When CuFeTi3 [Fmmm] is calculated with r²SCAN, the mass per unit volume is 5.839 g/cc, the mean nearest-neighbor separation is 2.398 Å, the a-axis length is 5.327 Å, the b is 8.198 Å, the cell length c is 13.70 Å and the mean distance between the Ti site and its first-shell neighbors is 2.794 Å.

Measurements on Co3Sr2O3S2 (Pbam) find a = 7.503, b = 9.795, c = 3.99 Å (orthorhombic Pbam, new structure type, single crystal, 300 K, x-ray diffraction, on the paper's own axes). When Co3Sr2O3S2 [Pbam] is calculated with PBEsol (remark: not the ground state), the mass per unit volume is 5.711 g/cc, the mean nearest-neighbor separation is 2.156 Å, the a-axis length is 7.159 Å, the b is 9.891 Å, the cell length c is 3.811 Å and the mean distance between the Co site and its first-shell neighbors is 1.970 Å.

When CuMo2Al3 [P4/mmm] is calculated with r²SCAN, the mass per unit volume is 6.294 g/cc, the mean nearest-neighbor separation is 2.632 Å, the a-axis length is 3.282 Å, the cell length c is 8.240 Å and the average distance from the Al site to its 14 nearest neighbors is 2.872 Å.

When Y2TiCu6 [P6/mmm] is calculated with r²SCAN, the mass per unit volume is 6.796 g/cc, the mean nearest-neighbor separation is 2.548 Å, the a-axis length is 7.256 Å, the cell length c is 3.252 Å and the average distance from the Ti site to its 12 nearest neighbors is 2.869 Å.

Experiment gives CdSiAs2 (I-42d) a density of 5.12 g/cm³ (chalcopyrite, X-ray density, X-ray diffraction) and a = 5.884, c = 10.882 Å (chalcopyrite, 298 K). We ran r²SCAN on chalcopyrite CdSiAs2 [I-42d] and found that its mass per unit volume is 5.029 g/cc, its mean nearest-neighbor separation is 2.437 Å, its a-axis length is 5.919 Å, its cell length c is 10.94 Å and its average distance from the Cd site to its 4 nearest neighbors is 2.650 Å.

We ran r²SCAN on InCu3Sb2 [Cmcm] and found that its mass per unit volume is 8.019 g/cc, its mean nearest-neighbor separation is 2.613 Å, its a-axis length is 12.47 Å, its b is 7.229 Å, its cell length c is 5.043 Å and its average distance from the Cu site to its 8 nearest neighbors is 2.668 Å.

When NiMnSb2 [P-3m1] is calculated with r²SCAN (remark: not the ground state), the mass per unit volume is 7.622 g/cc, the mean nearest-neighbor separation is 2.651 Å, the a-axis length is 4.081 Å, the cell length c is 5.394 Å and the average distance from the Ni site to its 8 nearest neighbors is 2.651 Å.

When SnS2 (P-3m1) is measured, the density is 4.6 g/cm³ (specific gravity relative to water). We ran r2SCAN+D3(BJ) on SnS2 [P-6m2] and found that its mass per unit volume is 3.964 g/cc, its mean nearest-neighbor separation is 2.608 Å, its a-axis length is 3.566 Å, its cell length c is 6.956 Å and its average distance from the Sn site to its 6 nearest neighbors is 2.608 Å.

When Fe2LaGe [P63/mmc] is calculated with r²SCAN, the mass per unit volume is 6.795 g/cc, the mean nearest-neighbor separation is 2.552 Å, the a-axis length is 4.250 Å, the cell length c is 10.10 Å and the average distance from the Ge site to its 6 nearest neighbors is 2.469 Å.

When NbAg7 [Fm-3m] is calculated with r²SCAN, the mass per unit volume is 10.05 g/cc, the mean nearest-neighbor separation is 2.915 Å, the a-axis length is 8.244 Å and the average distance from the Ag site to its 12 nearest neighbors is 2.915 Å.

We ran r²SCAN on BeHg4Se2Te3 [R3m] and found that its mass per unit volume is 7.313 g/cc, its mean nearest-neighbor separation is 2.651 Å, its a-axis length is 4.410 Å, its cell length c is 54.68 Å and its average distance from the Be site to its 4 nearest neighbors is 2.552 Å.

We ran HSE06 on Mg2CaS3 [C2/m] and found that its mass per unit volume is 2.643 g/cc, its mean nearest-neighbor separation is 2.624 Å, its a-axis length is 6.579 Å, its b is 11.40 Å, its cell length c is 6.569 Å and its conventional unit-cell parameter β is 109.4 °.